compound  space group  case  functional  remark  calculated E_gap [eV]  expt.
cubic Cd4Te3Se  P-43m, #215  +1.6% equibiaxial strain in (001), other strain components zero  B3LYP  -  1.5  -
tetragonal Ta-Nb-Co-Al compound TaNbCo3Al3  P4mm, #99  -  DFT (PBEsol)  -  0.0  -
rhombohedral scandium indium gallium oxide Sc2InGaO6  R3, #146  R3 configuration, 33% heteroatomic pairs  DFT (PBEsol)  -  3.0  -
TaCo2  Fd-3m  -  HSEsol  -  0.0  -
tetragonal In4GeSb2Te  I-42m, #121  -  B1WC  doubtful: the run may have ended in a false, metastable or unconverged electronic or spin state  0.0  -
rhombohedral PbSrAsBr  R3m, #160  -  r2SCAN+rVV10  -  1.5  -
SiGe  P-4m2  +1.5% biaxial strain in the (100) plane, other dimensions held  HSE06 hybrid DFT  -  1.0  Si0.5Ge0.5 (alloy, amorphous): optical gap = 1.45 eV (film, hydrogenated a-Si,Ge:H, about 50 at.% Ge, glow discharge, Tauc plot)
monoclinic Sn3SSeTe  C2, #5  C2 configuration, 71% heteroatomic pairs  r2SCANh  -  0.4  -
RuAl2  Fddd  +2.4% uniaxial strain along [010]  TASK  -  0.3  unstrained RuAl2 (Fddd): band gap = 0.3 eV (polycrystal, 95% dense, Arrhenius fit of resistivity above 500 K)
tetragonal Ga2TeS  P4/mmm, #123  fixed Al2TeS cell  r2SCAN meta-GGA  -  0.0  -
MAX-phase niobium gallium carbide  -  uniaxial strain ∥ [0001]: -1%  HSE06 hybrid DFT  -  0.0  -
tetragonal LaAgAsF  P4/nmm, #129  -  HSE06 hybrid DFT  -  0.5  -
triclinic C4H8N2O2Te  P-1, #2  -  evGW@r2SCAN  -  5.3  -
rhombohedral Na3YCl6 (sodium yttrium chloride)  R-3, #148  -  DD-RSH-CAM  -  9.0  -
PdSe2  Pnnm  -  HSE12  -  0.0  PdSe2 (Pbca): band gap = 0.4 eV (thermal gap)
trigonal Tm2O2Se (thulium oxyselenide)  P-3m1, #164  fixed Tm2O2S cell  HSE06 hybrid DFT  doubtful: the run may have ended in a false, metastable or unconverged electronic or spin state  0.0  -
trigonal WMo2S5Te  P3m1, #156  -  HSE06+D3(BJ)  -  0.4  -
Sr2Ti2Sb2OF2  I4/mmm  -1% biaxial strain in the (001) plane  DFT (PBEsol)  -  0.0  -
triclinic Rb2AuI3Br2  P-1, #2  -  evGW0@r2SCAN  -  1.1  -
tetragonal Sn4Ta4TeSe3  I4mm, #107  under biaxial strain of -1% in the (001) plane  AM05  -  0.0  -
tetragonal BaCdAsF  P4/nmm, #129  -  PBEsol+D3(BJ)  -  0.9  -
LaAuAl  C2/m  -  HSE06 hybrid DFT  -  0.0  -
InB4NP4  R3m  on the lattice of GaB4NP4  r2SCAN meta-GGA  -  0.0  -
Ag2ZnSnS4  I-42m  -  M11  -  6.0  -
Mo4AlGeC2  P-6m2  -  HSEsol  -  0.0  -
SmNi3B2  P6/mmm  -  WC  -  0.0  -
Ba8Sn3GeP8  P1  -2.4% biaxial strain in the (001) plane  HSE06 hybrid DFT  -  0.8  -
orthorhombic barium ruthenium germanide BaRu2Ge2  Fddd, #70  at 6 GPa  r2SCAN meta-GGA  -  0.0  -
kyanite (Al2SiO5)  -  uniaxial strain ∥ [100]: -1.6%  r2SCAN+D4  -  6.7  unstrained Al2SiO5 (kyanite, P-1): band gap = 9.4 eV (300 K, normal-incidence specular reflectance)
orthorhombic yttrium gallium sulfide YGaS3  Pnma, #62  -  SCAN0  -  3.2  -
wurtz-stannite copper zinc silicon sulfide  -  uniaxial strain ∥ [001]: -0.75%  HSE06 hybrid DFT  -  2.7  unstrained Cu2ZnSiS4 (orthorhombic, wurtzite-derived, Pmn21): band gap = 3.25 eV
rhombohedral Mn2Cl2BrI  R3m, #160  uniaxial strain ∥ [0001]: +1%  HSE06 hybrid DFT  -  2.9  -